Computed values

DFT (PBEsol) run on InAlP2 in P3m1, +1.6% biaxial strain in the (0001) plane finished: hole eff. mass (directional harmonic avg.) = 0.296 m_e, GH = 36.61 GPa, isotropic Young's modulus in the Voigt–Reuss–Hill (VRH) scheme = 93.17 GPa, second-order elastic constant C11 = 119.3 GPa, second-order elastic constant C12 = 45.81 GPa
PET-OMat-S (machine-learned potential) run on rhombohedral aluminium carbide, -1.6% (0001) biaxial strain finished: E(ε) − E(0) = 8.135 meV/atom, average in-plane stress (σxx + σyy)/2 (tensile > 0) = -7.208 GPa
PET-OMAD-S (machine-learned potential) run on Al3Co in P4/mmm finished: V/N = 13.8 Å³ per atom
DFT (PBEsol) run on MoWCSi in Pmm2 finished: formation energy = -0.02 eV per atom
DFT (PBEsol) run on wurtzite ZnS in P63mc, -0.5% uniaxial strain along [0001] finished: lowest zone-centre optic mode frequency (negative when imaginary) = 67.76 cm^-1
DFT (PBEsol) run on α-titanium, at p = 15 GPa finished: DOS within ~0.2 eV of EF = 0.971 states/eV per atom, average Fermi velocity = 2.734 10⁵ m/s, GH = 44.71 GPa, isotropic Young's modulus in the Voigt–Reuss–Hill (VRH) scheme = 123.2 GPa, second-order elastic constant C11 = 229.3 GPa, second-order elastic constant C12 = 142.3 GPa; vs experiment: Ti (P63/mmc) at ambient pressure: shear modulus = 46 GPa (ultrasonic pulse-echo); Ti (hcp alpha, P63/mmc) at ambient pressure: C12 = 92 GPa (single crystal, ultrasonic); Ti (hcp, P63/mmc) at ambient pressure: Young's modulus = 116 GPa (293 K); Ti (hexagonal, P63/mmc) at ambient pressure: C11 = 162 GPa (single crystal, 298 K)
DFT (PBE) run on In4P3N in P-43m finished: mixing energy relative to InP and InN in the F-43m structure = 96.09 meV/atom
DFT (LDA) run on cadmium thiogallate (CdGa2S4) finished: V/N = 21.5 Å³ per atom; vs experiment: volume = 22.37 Å³/atom (diffraction)